First-principles data

Calculations on intermetallic BaLa4Y4 [I4/mmm] with PBEsol yield a ρ_calc of 5.679 g/cc, an a of 10.88 Å, a cell parameter along the c axis of 5.176 Å and a La-site bond length averaged over the 12 nearest neighbours of 3.618 Å.
Calculations on HfTaW2Si4 (hafnium tantalum tungsten silicide) [Pmmm] with r2SCAN yield a ρ_calc of 11.41 g/cc, a mean distance to the closest neighbouring atom of 2.581 Å, an a of 3.392 Å, a b of 4.593 Å, a cell parameter along the c axis of 7.840 Å and a Ta-site bond length averaged over the 4 nearest neighbours of 2.558 Å.
With PBEsol, we obtain for L12 Co3Ta a ρ_calc of 12.87 g/cc, a mean distance to the closest neighbouring atom of 2.537 Å, an a of 3.587 Å and a Ta-site bond length averaged over the 12 nearest neighbours of 2.537 Å. As measured, Co3Ta (Pm-3m) has a density of 12.25 g/cm³ (α, Cu3Au type, X-ray density, metastable phase, X-ray diffraction) and a = 3.67 Å (diffraction).
Calculations on intermetallic RuRhAl [Cmcm] with PBEsol yield a ρ_calc of 9.333 g/cc, a mean distance to the closest neighbouring atom of 2.527 Å, an a of 4.255 Å, a b of 8.587 Å, a cell parameter along the c axis of 4.498 Å and a Rh-site bond length averaged over the 14 nearest neighbours of 2.785 Å.
Calculations on Sc2FeZn4Ge2 (scandium iron zinc germanide) [I4/mmm] (AFM, alternating (101) planes) with r2SCAN yield a ρ_calc of 6.029 g/cc and a mean distance to the closest neighbouring atom of 2.600 Å.
With r2SCAN, we obtain for Cu4Co3IrTe8 (copper cobalt iridium telluride) [R-3m] a ρ_calc of 6.978 g/cc, a mean distance to the closest neighbouring atom of 2.483 Å, an a of 7.755 Å, a cell parameter along the c axis of 22.54 Å and a Cu-site bond length averaged over the 2 nearest neighbours of 2.448 Å.
Calculations on SbCr2AlO6 [R3] with HSE06 yield a ρ_calc of 5.535 g/cc, a mean distance to the closest neighbouring atom of 1.970 Å, an a of 5.147 Å, a cell parameter along the c axis of 13.68 Å and a Sb-site bond length averaged over the 6 nearest neighbours of 2.306 Å.
With HSE06, we obtain for Li2SnTe3 (lithium tin telluride) [Cc] a ρ_calc of 4.375 g/cc, a mean distance to the closest neighbouring atom of 2.732 Å, an a of 7.761 Å, a b of 13.71 Å, a cell parameter along the c axis of 7.694 Å and an interaxial angle β in the conventional cell of 107.1 °.